DFT results

At the r²SCAN level, tetragonal CaCdF4 (P4/mmm) shows a volumetric mass density of 4.742 g cm⁻³, an average nearest-neighbor distance of 2.349 Å, an average distance d_avg from Ca to the 8 nearest atoms of 2.353 Å and an average distance d_avg from Cd to the 8 nearest atoms of 2.349 Å.
At the r2SCAN+SOC level, trigonal LaZrAg2Sb2 (P-3m1) shows an electronic density of states near the Fermi level (within about 0.2 eV) of 0.490 states/eV per atom.
At the HSE level, delafossite ScCuO2 (R-3m) (+1.5% biaxial strain in the (11-20) plane) shows a lattice parameter a of 3.251 Å, a lattice constant c of 17.31 Å, a volumetric mass density of 4.475 g cm⁻³, an average nearest-neighbor distance of 1.922 Å, a d_min(O–first shell) of 1.855 Å and a maximum first-shell bond length around oxygen of 1.855 Å. As measured, unstrained ScCuO2 (3-layer polytype, R-3m) has a = 3.22, c = 17.1 Å (powder).
According to DFT-LDA, CsBeAs (C2/m) has a calculated energy gap of 1.4 eV.
At the HISS level, hexagonal Ti4Al3 (P6/mmm) shows a bulk elastic modulus of 129 GPa.
At the HISS level, tetragonal HfNb2O4 (I4_1/amd) (on the lattice of HfV2O4) shows a calculated energy gap of 0.0 eV.
According to GGA-PBEsol, orthorhombic RbAgH2Cl4 (I222) (remark: doubtful: two programs disagree under PBEsol; without LO-TO splitting) has an ω_max(Γ) of 969 cm⁻¹.
According to WC, LiAu2Sn (Fm-3m) has an electronic density of states near the Fermi level (within about 0.2 eV) of 0.287 states/eV per atom.
According to GGA-PBEsol, MgLa2HfO6 (R3) has a C13 of 56.26 GPa, a C33 of 123.5 GPa, a C44 of 70.31 GPa, a Poisson's ratio νH in the Hill approximation of 0.280, a longitudinal wave velocity of the polycrystalline aggregate of 5.077 km/s and a transverse acoustic velocity vT in polycrystalline form of 2.805 km/s.
At the optB88-vdW level, L12 Pt3Ag (Pm-3m) (-1% uniaxial strain along [110]) (remark: doubtful) shows an electronic density of states near the Fermi level (within about 0.2 eV) of 0.973 states/eV per atom.
At the DFT-LDA level, In3Ga2AlP6 (P-4m2) shows a directionally averaged hole effective mass (harmonic mean) of 0.184 m_e.
According to GGA-PBEsol, orthorhombic TaIr (Cmmm) (on the lattice of VIr) has an average nearest-neighbor distance of 2.545 Å and a mean distance between the tantalum site and the 11 closest atoms of 2.640 Å.
According to HSE12s, monoclinic HfZrS4 (C2/m) (-4.5% uniaxial strain along [010], other dimensions held) has a calculated energy gap of 1.2 eV.
According to r²SCAN, hexagonal SrCdSi (P6_3/mmc) has a volumetric mass density of 4.758 g cm⁻³, an average nearest-neighbor distance of 2.898 Å, a lattice parameter a of 4.551 Å, a lattice constant c of 8.879 Å and a mean distance between the cadmium site and the 3 closest atoms of 2.627 Å.
According to PET-OMat-S (machine-learned potential), cubic CoN (F-43m) (remark: without LO-TO splitting) has an ω_max(Γ) of 575 cm⁻¹.
According to OFR2, trigonal Ba3FeBi2O9 (P-3m1) (at 1.5 GPa) has a magnetic moment per atom of 0.3 μB/atom.
At the r²SCAN level, Al6PAs3Sb2 (P-4m2) (remark: doubtful) shows a conduction-band effective mass of 0.24 m_e.
According to r²SCAN, orthorhombic Be2AsN3 (Cmc2_1) has a directionally averaged hole effective mass (harmonic mean) of 0.665 m_e, a shear modulus (VRH average) of 162.8 GPa, a VRH Young's modulus of 385.1 GPa, a Poisson's ratio νH in the Hill approximation of 0.183 and a longitudinal wave velocity of the polycrystalline aggregate of 9.843 km/s.
According to GGA-PBEsol, orthorhombic ZrMoNiSi3 (Amm2) has a formation energy of -0.5 eV/atom.
At the r²SCAN level, trigonal Mn2PtNi9 (P-3m1) shows a magnetic moment per atom of 1.2 μB/atom.
According to r²SCAN, hexagonal BaPt3Ga2 (P6/mmm) has a formation energy of -0.9 eV/atom.
At the mBEEF level, Na2GaAlO4 (I-4) shows a conduction-band effective mass of 0.41 m_e.
At the GGA-PBEsol level, tetragonal RbMg4PAs2 (P4/mmm) shows a C13 of 9.38 GPa, a C33 of 42.10 GPa, a C44 of 7.35 GPa, a Poisson's ratio νH in the Hill approximation of 0.254, a longitudinal wave velocity of the polycrystalline aggregate of 4.154 km/s and a transverse acoustic velocity vT in polycrystalline form of 2.387 km/s.
At the GGA-PBEsol level, tetragonal AgIn2PSe2 (I-4m2) (remark: without LO-TO splitting) shows an ω_max(Γ) of 306 cm⁻¹.
According to HSE, Mg5CdS6 (C2/m) has a calculated minimum vertical band gap of 3.083 eV.
At the PET-OMAD-S (machine-learned potential) level, hexagonal Hf2N2S (P6_3/mmc) (remark: without LO-TO splitting) shows an ω_max(Γ) of 618 cm⁻¹.
According to LAK, LaCoAl (C2/m) has an electronic density of states near the Fermi level (within about 0.2 eV) of 0.576 states/eV per atom.
At the HSE level, rhombohedral RbZnCdBO3Cl2 (R3) shows a calculated energy gap of 4.7 eV.
According to HISS, monoclinic Ca3Mg3La4 (P2/m) (remark: doubtful: the cells may differ in a second way, such as a distortion that only some of them made, so their differences needn't come from the stated change) has a volume per atom of 36 A^3/atom.
According to GGA-PBEsol, 27R-SiC (R3m) (+1.6% biaxial strain in the (0001) plane, other dimensions held) (remark: without LO-TO splitting) has an ω_max(Γ) of 919 cm⁻¹. Experiment gives unstrained SiC (3C (zinc blende), F-43m) a highest zone-centre phonon of 797.5 cm⁻¹ (292 K, FTIR reflectance).
At the r²SCAN level, Ta3Ga4 (Immm) shows a volume per atom of 16 A^3/atom.
According to GGA-PBEsol, tetragonal CsNaCdSnS4 (I-4) has a conduction-band effective mass of 0.28 m_e.